First-principles data

compound & symmetry & system & functional & remark & top zone-centre optical mode [cm-1] & experiment \\
\hline
Na$_{3}$ZnF$_{6}$ & R3, rhombohedral & same cell size and shape as Na$_{3}$HgF$_{6}$ & SevenNet-l3i5 (machine-learned potential) & without LO-TO splitting & 343 & - \\
CsBrF6 & R-3m & - & DFT (r2SCAN) & without LO-TO splitting & 559 & CsBrF6 (R-3): highest zone-centre phonon 562 cm⁻¹ (powder, Raman) \\
PdPt$_{7}$Si$_{4}$ & I-42m, tetragonal & - & DFT (r2SCAN) & without LO-TO splitting & 432 & - \\
Ga$_{2}$Al$_{2}$N$_{3}$P & P3m1, trigonal & - & DFT-PBEsol & without LO-TO splitting & 714 & - \\
Sc$_{3}$YAl$_{2}$N$_{6}$ & P-3m1, trigonal & - & DFT (r2SCAN) & without LO-TO splitting & 722 & - \\
Ba2CaSe3 & P-3m1 & - & PET-OMAD-S (machine-learned potential) & without LO-TO splitting & 211 & - \\
Al$_{4}$PAs$_{2}$Sb & P-42m, tetragonal & - & DFT (r2SCAN) & without LO-TO splitting & 401 & - \\
CaAlIn$_{5}$ & P4/mmm, tetragonal & - & PET-MAD-S 1.6 (machine-learned potential) & without LO-TO splitting & 224 & - \\
Hg$_{3}$Zn$_{3}$Se$_{4}$Te$_{2}$ & Cm, monoclinic & - & DFT (r2SCAN) & without LO-TO splitting & 205 & - \\
CsCl-type TiRu & - & [001], [110] shear strain component = +2.25% & DFT-PBEsol & without LO-TO splitting & 236 & - \\
TaMo$_{6}$ & R-3m, rhombohedral & (0001) plane strained biaxially by +1% & EAM (force field) & without LO-TO splitting & 248 & - \\
Ga$_{2}$AlPSb$_{2}$ & P3m1, trigonal & (10-10) plane strained biaxially by +2% & PET-OMat-S (machine-learned potential) & without LO-TO splitting & 318 & - \\
TaAu$_{4}$ & I4/m, tetragonal & - & PET-OMat-S (machine-learned potential) & without LO-TO splitting & 139 & - \\
SiGe & P6$_{3}$mc, hexagonal & (10-10) plane strained biaxially by +1% & DFT-PBEsol & without LO-TO splitting & 401 & Si0.5Ge0.5 (diamond-type random alloy, Fd-3m): highest zone-centre phonon 490 cm⁻¹ (film, 300 K, Raman scattering) \\
RhIrScSi2 & I-4m2 & - & DFT-PBEsol & without LO-TO splitting & 539 & - \\
ZrTiSe4Br4 & C2 & - & r2SCAN+D3(BJ) & without LO-TO splitting & 335 & - \\
Cd$_{4}$HgSeTe$_{4}$ & I-4, tetragonal & - & hybrid DFT (HSE06) & without LO-TO splitting & 169 & - \\
KICl$_{2}$ (potassium dichloroiodate) & R-3m, rhombohedral & same cell size and shape as RbICl$_{2}$ & HSE03 & without LO-TO splitting & 266 & - \\
TiMo$_{3}$ & Immm, orthorhombic & - & PET-MAD-S 1.6 (machine-learned potential) & without LO-TO splitting & 283 & - \\
Ba3La4O9 & R32 & - & SevenNet-l3i5 (machine-learned potential) & without LO-TO splitting & 576 & - \\
TeBr$_{3}$ & Cm, monoclinic & at 1.5 GPa & r2SCAN+D3(BJ) & without LO-TO splitting & 230 & - \\
CaTaP$_{2}$ & R-3m, rhombohedral & - & PET-OMAD-S (machine-learned potential) & without LO-TO splitting & 359 & - \\
Cu$_{3}$Sn & P6$_{3}$/mmc, hexagonal & [1-100], [11-20] shear strain component = +2.25% & DFT (r2SCAN) & without LO-TO splitting & 224 & - \\
B3 magnesium selenide & - & at 0.5 GPa & DFT-PBEsol & without LO-TO splitting & 275 & - \\